Computed values

r2SCAN gives CrFeIr2 (Pmmm) (remark: doubtful: it relaxed to a cell whose proportions differ from the given one's by over 8%) a DOS near EF (about ±0.2 eV) of 0.821 states/eV per atom, a Fermi-surface average of vF of 3.721 10⁵ m/s, a spin polarisation near the Fermi level of -0.72 %, a VRH shear modulus G of 110.6 GPa, a Hill-averaged Young's modulus of 286.6 GPa and a largest on-site spin moment of 3.262 μ_B.
MS0 predicts that tetragonal Al2FeIr2MnTa2 (P-4m2, tetragonal) has a magnetization M of 0.12 μ_B/atom.
GFN1-xTB (tight binding) predicts that MoW3S8 (Imm2) has a directionally averaged hole effective mass (harmonic mean) of 1.000 m₀.
vdW-DF2 predicts that beta-O2Te (Pbca, orthorhombic) (at 4 GPa) has a calculated electronic band gap of 2.37 eV. In the lab, O2Te (Pbca) at ambient pressure shows an optical gap of 3.7 eV (optical absorption).
PET-MAD-S 1.6 (machine-learned potential) gives rhombohedral F6TaTl (R-3m, rhombohedral) (remark: without LO-TO splitting) a highest Γ-point phonon frequency of 682 cm⁻¹.
MACE-MPA-0 (machine-learned potential) gives Y2MnNi4P3 (P-4m2) a ΔHf of -0.88 eV/atom.
PBEsol predicts that monoclinic Ge4NiPt3Zr4 (Pm, monoclinic) has a mean atomic volume of 16.4 Å3/atom.
r2SCAN gives hexagonal AlC2GeTi4 (P-6m2, hexagonal) a cell length a of 3.072 Å, a c-axis length of 13.31 Å, a calculated density of 4.808 g/cm^3 and an average nearest-neighbor distance ⟨dNN⟩ of 2.288 Å.
rVV10 gives tetragonal CO2 (P42/mnm, tetragonal) (at 2 GPa) (remark: without LO-TO splitting) a highest Γ-point phonon frequency of 2309 cm⁻¹. As measured, CO2 (alpha-CO2 (cubic), Pa-3) has a highest zone-centre phonon of 2344 cm⁻¹ (film, 65 K, infrared transmission spectroscopy).
HSE06+D3(BJ) gives monoclinic Se7Sn3TeTi (Cm, monoclinic) (remark: doubtful: it includes the strain energy of another functional's geometry) a ΔHf of -0.54 eV/atom.
LDA predicts that monoclinic Bi3O2S4Sb (Cm, monoclinic) (at 4.5 GPa) has a directionally averaged hole effective mass (harmonic mean) of 0.819 m₀.
HSE06 gives monoclinic Al3InN3Sb (Cm, monoclinic) a ΔHf of -0.63 eV/atom.
r2SCAN predicts that monoclinic ordered In0.2Ga0.2Al0.6Sb (Cm, monoclinic) (+1.6% biaxial strain in the (001) plane, other dimensions held) has a directionally averaged hole effective mass (harmonic mean) of 0.135 m₀, an energy relative to the unstrained structure of 5.663 meV per atom and an average of the two in-plane principal stresses (tension taken as positive) of 1.817 GPa.
PBEsol+DMFT gives MnP-type SV (+1.6% uniaxial strain along [100]) a maximum long-time d-shell magnetic moment in the paramagnetic phase of 0.461 μ_B, a largest instantaneous d-electron local moment of 1.904 μ_B and a quasi-particle mass in units of the bare band mass of 1.562.
PBEsol gives orthorhombic Ca2CdO3 (Immm, orthorhombic) a mean atomic volume of 13.2 Å3/atom.
PBEsol predicts that hexagonal Ge3Ir7Si (P-6m2, hexagonal) (remark: doubtful: it relaxed to a cell whose proportions differ from the given one's by over 8%) has a DOS near EF (about ±0.4 eV) of 0.530 states/eV per atom.
PBEsol predicts that RbKN6 (I422) has a mean atomic volume of 17.3 Å3/atom.
OFR2 predicts that orthorhombic CV2W (Cmcm, orthorhombic) (+3% uniaxial strain along [100]) has a DOS near EF (about ±0.2 eV) of 0.477 states/eV per atom.
r2SCAN predicts that K2Ti4O9 (C2/m) (+1.2% uniaxial strain along [010]) (remark: doubtful) has an effective mass of electrons of 2.68 m₀.
HSE06+BSE gives bromoform (CHBr3) (P63, hexagonal) a binding energy of the lowest Q = 0 exciton of 2.082 eV, a photon energy of the first optically allowed exciton resonance of 3.399 eV and a RI at 589 nm (incl. excitons) of 1.990.
r2SCAN gives orthorhombic AuS3SnY (Cmcm, orthorhombic) a mean atomic volume of 24.3 Å3/atom.
PBEsol predicts that tetragonal Mo5TaW4 (P4/mmm, tetragonal) (remark: doubtful: two programs disagree under PBEsol) has a R at 589 nm of 51.27 %, a real part of the complex refractive index at 589 nm of 3.396, an extinction coefficient κ (λ = 589 nm) of 2.925 and an extinction coefficient κ (λ = 193 nm) of 2.941.
BEEF-vdW predicts that In6AlSb7 (R3m) (-0.75% uniaxial strain along [1-100]) has a mean atomic volume of 36.3 Å3/atom.
r2SCAN gives monoclinic ordered Hf0.5Zr0.5N (C2/m, monoclinic) (+1% biaxial strain in the (001) plane) a DOS near EF (about ±0.4 eV) of 0.306 states/eV per atom, an energy relative to the unstrained structure of 3.499 meV per atom and an average of the two in-plane principal stresses (tension taken as positive) of 4.941 GPa.